First-principles data

Cd3Zn2S4Se in R3m, -0.5% uniaxial strain along [11-20] / MACE-MPA-0 (machine-learned potential) (remark: without LO-TO splitting) / highest zone-center phonon frequency 306 cm-1
hexagonal WSi2 / r2SCAN (remark: without LO-TO splitting) / highest zone-center phonon frequency 422 cm-1; vs measured: WSi2 (I4/mmm): highest zone-centre phonon = 450 cm⁻¹ (film, Raman scattering)
Ba2CN2BrI in Cm / r2SCAN (remark: without LO-TO splitting) / highest zone-center phonon frequency 2000 cm-1
ZnAs2 (zinc arsenide) in Pna21 / PET-MAD-S 1.6 (machine-learned potential) (remark: without LO-TO splitting) / highest zone-center phonon frequency 260 cm-1
Ga2Sb4N3As3 in Pmm2 / PET-OMAD-S (machine-learned potential) (remark: without LO-TO splitting) / highest zone-center phonon frequency 474 cm-1
SrNbNO2 in Ima2 / r2SCAN (remark: without LO-TO splitting) / highest zone-center phonon frequency 960 cm-1
KCu4P3 (potassium copper phosphide) in R-3m / PBEsol (remark: without LO-TO splitting) / highest zone-center phonon frequency 342 cm-1
NbAs2 in C2/m / optPBE-vdW (remark: without LO-TO splitting) / highest zone-center phonon frequency 275 cm-1; vs measured: highest zone-centre phonon = 300 cm⁻¹ (monoclinic, single crystal, 10 K, polarized Raman scattering)
15R-ZnS, -4.5% uniaxial strain along [1-100], other dimensions held / r2SCAN (remark: without LO-TO splitting) / highest zone-center phonon frequency 359 cm-1; vs measured: unstrained ZnS (F-43m): highest zone-centre phonon = 278 cm⁻¹ (at 16 K, by Raman scattering)
Rb3Al2GaBi3H3 in R3, +1% uniaxial strain along [1-100] / HSE06 (remark: without LO-TO splitting) / highest zone-center phonon frequency 1605 cm-1
CuAlS2 (copper aluminum sulfide) in P63/mmc / PBEsol (remark: without LO-TO splitting) / highest zone-center phonon frequency 499 cm-1; vs measured: CuAlS2 (I-42d): highest zone-centre phonon = 446 cm⁻¹ (single crystal, 300 K, Raman scattering)
GaAl3N4 (gallium aluminum nitride) in R-3m / r2SCAN (remark: without LO-TO splitting) / highest zone-center phonon frequency 838 cm-1